K2LiSb (R3m); LDA; hole mass (harmonic mean over directions) 0.388 m_e
half-Heusler TiCoSb, under biaxial strain of +0.75% in the (001) plane; AM05; hole mass (harmonic mean over directions) 0.771 m_e; vs measured: unstrained TiCoSb (half-Heusler C1b, F-43m): hole mass = 1.9 m_e (single crystal, heavy holes, ARPES)
Na2GaF5 (#123); r2SCAN+SOC (remark: doubtful); hole mass (harmonic mean over directions) 3.085 m_e
Ca4PBiBr2 (#10); r2SCAN+SOC; hole mass (harmonic mean over directions) 0.418 m_e
Cd4Pb2SSe5 (#156); PBEsol; hole mass (harmonic mean over directions) 1.008 m_e
NaGaGeO4 (I-4); SCAN+rVV10; hole mass (harmonic mean over directions) 2.564 m_e
BeCd2Hg2Te5 (#1); mBJ; hole mass (harmonic mean over directions) 0.253 m_e
SrSnP2O8 (#147); PBEsol; hole mass (harmonic mean over directions) 1.901 m_e; shear modulus (Hill average) 34.02 GPa; Young's modulus (Hill average) 83.78 GPa; elastic constant C11 104.5 GPa; elastic constant C12 15.91 GPa; elastic constant C13 36.14 GPa
Ca2OTe (#129); GLLB-SC; hole mass (harmonic mean over directions) 0.902 m_e
Au2SiS3 (#36); PBEsol; hole mass (harmonic mean over directions) 0.679 m_e; shear modulus (Hill average) 8.73 GPa; Young's modulus (Hill average) 22.01 GPa; Poisson's ratio (Hill average) 0.261; longitudinal speed of sound in a polycrystal 2.087 km/s
SbInF6 (#148); SCAN+rVV10 (remark: doubtful); hole mass (harmonic mean over directions) 1.791 m_e
K3AuSeS (R3c); r²SCAN (remark: doubtful); hole mass (harmonic mean over directions) 2.814 m_e
Li2AlGaI8 (#5); r2SCAN+D3(BJ) (remark: doubtful); hole mass (harmonic mean over directions) 1.434 m_e
Sc2C3N6 (#12); PBEsol; hole mass (harmonic mean over directions) 1.118 m_e; shear modulus (Hill average) 57.33 GPa; Young's modulus (Hill average) 149.2 GPa; Poisson's ratio (Hill average) 0.301; longitudinal speed of sound in a polycrystal 8.266 km/s
Rb2SF4Cl2 (#87); r²SCAN; hole mass (harmonic mean over directions) 2.138 m_e
Cs2O8IBr (#119); LDA (remark: doubtful); hole mass (harmonic mean over directions) 2.823 m_e